Calculated properties

TaSi (Cmcm) by AM05 => V/N 15 Å^3/atom
Ti2MoWGe4Si4 (C222) by PET-MAD-S 1.6 (machine-learned potential) => V/N 14 Å^3/atom
lead titanium oxide PbTi2O5 (#5) by GGA-PBEsol (remark: without LO-TO splitting) => top zone-centre optical mode 801 cm^-1
Li2MgBr3Cl (Amm2) by r²SCAN => average bond length from Cl to its 4 closest atoms 2.580 Å
scandium lithium oxide ScLiO2 (#166) by GGA-PBEsol (remark: doubtful: the cell is unstable against strain in DFT) => c11 226.4 GPa, c12 63.32 GPa, c13 48.18 GPa, c33 295.1 GPa, c44 -14.37 GPa
MnHgSeTe (#156) by r²SCAN (remark: not the ground state) => formation energy from the elements -0.5 eV per atom
ilmenite-type nickel(II) titanate, -1.5% uniaxial strain along [0001] by SCAN+rVV10 (remark: not the ground state) => net magnetization 0.4 μB per atom; vs experiment: unstrained NiTiO3 (R-3): saturation moment per atom 0.446 μB (in a saturating field, 1.5 K, pulsed-field magnetisation)
CaScAu2Ga2 (P-3m1) by GGA-PBEsol => bulk modulus B_0 78 GPa
Mo2W2S7Se (#156), -1.5% biaxial strain in the (0001) plane by rVV10 => calculated E_gap 0.7 eV
CsRbLi4BiSb (Pmm2), at 8 GPa by r²SCAN (remark: without LO-TO splitting) => top zone-centre optical mode 473 cm^-1
SiTeS (#46) by DFT-LDA => electron effective mass 0.39 m₀
FeMn4 (I4/m), at 4 GPa by MS-B86bl => net magnetization 0.0 μB per atom